Computed values

- MnAs3 (Im-3): r²SCAN average volume per atom 20.7 Å3/atom
- Ni₂PdCl₆ (P2₁/m, No. 11): r²SCAN+rVV10 total magnetic moment per atom 0.00 μ_B/atom
- AlB2-type lutetium diboride: GGA-PBE ΔHf -0.69 eV per atom
- Y₂CrVO₆ (P2₁/c, No. 14): GGA-PBE ΔHf -2.85 eV per atom
- CoRuF6 (R-3): r²SCAN+U density ρ 4.56 g/cm3
- KReN2 (P63/mmc): r²SCAN+rVV10 modulus of rigidity 119 GPa, Young's modulus E 295 GPa
- CdI2-type MgI2 (P-3m1): diffusion Monte Carlo on cohesion (with LDA's fixed nodes) E_coh (DMC) 2.70 eV per atom [measured: cohesive energy 2.52 eV per atom (heats of formation)]
- HfFe₆P₄ (P6̄m2, No. 187): r²SCAN highest magnetic moment on any atom 2.08 μB, magnetization 0.00 T, unsigned degree of spin polarisation at EF 0.0 %, min(E_non-FM) − EFM -85 meV per magnetic atom
- MnP₄O₁₁ (P1̄, No. 2): r²SCAN+U average volume per atom 13.1 Å3/atom [measured: volume 12.91 Å³/atom (diffraction)]
- Ca₂BrClF₂ (P4mm, No. 99): HSE06 calculated bandgap energy 6.76 eV
- LaNi₄B (P6/mmm, No. 191): GGA-PBE ΔHf -0.41 eV per atom
- SrSiO₃ (strontium metasilicate) (P2₁2₁2₁, No. 19): DD-r²SCANH with spin-orbit coupling DD-r²SCANH Eg(min. direct) − Eg(fundamental) 0.12 eV
- Na₂FeScO₄ (P2/m, No. 10): HSE06 calculated minimum direct energy gap 3.74 eV
- CaSe (calcium selenide) (P6₃/mmc, No. 194): r²SCAN average volume per atom 26.5 Å3/atom
- Fe₂BTe₄O₁₂ (I2₁2₁2₁, No. 24): r²SCAN+U total magnetic moment per atom 0.00 μ_B/atom
- Ba2SrV2O8 (R-3m), compare: mixture: PBEsol against the same mixture formation energy with respect to competing phases (PBEsol) 15 meV atom⁻¹